antifluorite Mg₂Sn (Fm3̄m, no. 225) / DFT-r2SCAN (remark: without LO-TO splitting) / highest phonon wavenumber at q = 0 (without LO–TO splitting) 225 cm-1 [observed: highest zone-centre phonon = 221 cm⁻¹ (antifluorite, ceramic, 300 K, Raman spectroscopy)]
C₄H₁₂BKO₁₂Sr (P1, no. 1) / r2SCAN+rVV10 (remark: without LO-TO splitting) / highest phonon wavenumber at q = 0 (without LO–TO splitting) 3760 cm-1
MoSi2-type OsAl₂ / DFT-r2SCAN (remark: without LO-TO splitting) / highest phonon wavenumber at q = 0 (without LO–TO splitting) 472 cm-1
Ba(AsF6)(BF4) (Pnma) / DFT-r2SCAN (remark: has imaginary modes; without LO-TO splitting) / highest phonon wavenumber at q = 0 (without LO–TO splitting) 1112 cm-1
AgCN4H4 (P-1) / r2SCAN+rVV10 (remark: without LO-TO splitting) / highest phonon wavenumber at q = 0 (without LO–TO splitting) 3468 cm-1
CaAgScS₃ (P2₁/m, no. 11) / DFT-r2SCAN (remark: without LO-TO splitting) / highest phonon wavenumber at q = 0 (without LO–TO splitting) 316 cm-1
BaBiBSe₄ (C2/m, no. 12) / r2SCAN+rVV10 (remark: has imaginary modes; without LO-TO splitting) / highest phonon wavenumber at q = 0 (without LO–TO splitting) 799 cm-1
NaPTeO₅ (P1̄, no. 2) / DFT-r2SCAN (remark: without LO-TO splitting) / highest phonon wavenumber at q = 0 (without LO–TO splitting) 1174 cm-1
CrPSe₂S₂ (C2/m, no. 12) / r2SCAN+rVV10 (remark: without LO-TO splitting) / highest phonon wavenumber at q = 0 (without LO–TO splitting) 583 cm-1
V₂O₃ (P1̄, no. 2) / r2SCAN+U (remark: without LO-TO splitting) / highest phonon wavenumber at q = 0 (without LO–TO splitting) 690 cm-1
vlasovite (Na₂ZrSi₄O₁₁) (C2/c, no. 15) / DFT-r2SCAN (remark: has imaginary modes; without LO-TO splitting) / highest phonon wavenumber at q = 0 (without LO–TO splitting) 1144 cm-1
FeNbO₄ (C2/m, no. 12) / r2SCAN+U (remark: without LO-TO splitting) / highest phonon wavenumber at q = 0 (without LO–TO splitting) 874 cm-1 [observed: FeNbO4 (monoclinic, P2/c): highest zone-centre phonon = 818 cm⁻¹ (Ag, highest Raman-active mode, Raman spectroscopy)]